DFT results

[PET-MAD-S 1.6 (machine-learned potential)] β-SrSi₂ (I4₁/amd, no. 141): average volume per atom = 23.0 Å3/atom [measured: volume = 22.63 Å³/atom (diffraction)]
[WC] MoTe₂ (Pa3̄, no. 205) (remark: doubtful: it includes the strain energy of another functional's geometry): structural energy difference relative to the P21/m form = 350.6 meV atom⁻¹